First-principles data

When Fe₃Mo₃ZrSi₆ (Cmm2, no. 35) (under 20 GPa) is calculated with SevenNet-0 (machine-learned potential) (remark: not the ground state), the average volume per atom is 12.8 Å^3/atom. We ran PBE on Bi₂GaScO₆ (R3, no. 146) (+1.6% strain applied along the [112̄0] axis) and found that its average volume per atom is 13.4 Å^3/atom. When PbGe (P3̄m1, no. 164) is calculated with PBE, the average volume per atom is 30.7 Å^3/atom. In experiments on unstrained WO2 (P21/c), the volume is 11.09 Å³/atom (diffraction). When rutile tungsten(IV) oxide (P4₂/mnm, no. 136) (+2.4% (001) biaxial strain) is calculated with PBEsol, the average volume per atom is 11.4 Å^3/atom. When unstrained InN (P63mc) is measured, the volume is 15.39 Å³/atom (diffraction). When w-indium(III) nitride (-1.5% (101̄0) biaxial strain) is calculated with PET-OMat-S (machine-learned potential), the average volume per atom is 15.8 Å^3/atom. Measurements on AlCu (C2/m) find a volume of 14.03 Å³/atom (diffraction). When AlCu (Pm3̄m, no. 221) is calculated with PET-OMat-S (machine-learned potential), the average volume per atom is 13.2 Å^3/atom. When Al₅YN₆ (P3m1, no. 156) is calculated with PET-OMat-S (machine-learned potential), the average volume per atom is 11.8 Å^3/atom. We ran r²SCAN on Ga₂PSb (P4̄m2, no. 115) (P4̄m2 ordering, 17% unlike pairs) and found that its average volume per atom is 24.3 Å^3/atom.